We ran PBE+D3(BJ) on ordered W0.25Mo0.75S2 (space group No. 25) and found that its bulk modulus is 63 GPa.
When ordered Ta0.5Nb0.5Se0.5S0.5Te (space group No. 156) (under 8 GPa) is calculated with r2SCAN+D3(BJ), the volume is 21 Å³ per atom.
When Au5HI4 (space group I4/mmm) is calculated with PBE+D3(BJ), the volume is 31 Å³ per atom.
When MnFe3 (space group No. 25) (biaxially strained by -1.6% in the (010) plane) is calculated with r2SCAN, the density of states within about 0.2 eV of the Fermi level is 1.075 states/eV per atom, the mean Fermi velocity is 3.192 10⁵ m/s, the energy relative to the unstrained cell is 12.03 meV/atom and the mean in-plane stress, positive in tension is -12.22 GPa.
When ordered AlAs0.5Sb0.5 (space group No. 160) (-3% strain applied along the [0001] axis) is calculated with MACE-MPA-0 (machine-learned potential) (remark: without LO-TO splitting), the top optical phonon is 341 cm⁻¹.
We ran PBE+D3(BJ) on MgCuO2 (space group No. 38) (using the MgSnO2 cell parameters) and found that its density of states within about 0.2 eV of the Fermi level is 0.594 states/eV per atom, its mean Fermi velocity is 2.320 10⁵ m/s, its spin polarisation near the Fermi level is -46.61 % and its largest spin moment on one atom is 0.348 μB.
We ran PET-MAD-S 1.6 (machine-learned potential) on CuPt-ordered In0.5Ga0.5Sb (space group No. 160) and found that its volume is 32 Å³ per atom.
We ran PBE on chalcopyrite CuInSe2 (space group No. 122) and found that its volume is 25 Å³ per atom. In the lab, CuInSe2 (I-42d) shows a volume of 24.30 Å³/atom (293 K, diffraction).
When BaSrCl4 (space group P4/mmm) is calculated with HSE06@PBE, the calculated smallest direct gap is 6.499 eV.
When LiLaZrTiO6 (space group P2/m) is calculated with MACE-MPA-0 (machine-learned potential) (remark: without LO-TO splitting), the top optical phonon is 764 cm⁻¹.
When TlSbO3 (space group No. 148) is calculated with PBEsol, the calculated band gap is 2.4 eV.
When LiVC2O6 (space group No. 155) is calculated with PBE, the net moment is 0.2 μB per atom.
We ran rigid-ion Morse (force field) on Zn2SnSiO6 (space group R3) (+1% biaxial strain in the (11-20) plane) and found that its energy relative to the unstrained cell is 2.220 meV/atom and its mean in-plane stress, positive in tension is 3.560 GPa.
We ran PBEsol on Mo3IrCuAl3 (space group No. 156) (biaxially strained by +1% in the (0001) plane) and found that its volume is 16 Å³ per atom.
We ran PBE on ordered KCl0.5Br0.5 (space group No. 99) and found that its volume is 30 Å³ per atom.
We ran r2SCAN on FeCo2NiB4 (space group No. 6) and found that its volume is 8 Å³ per atom.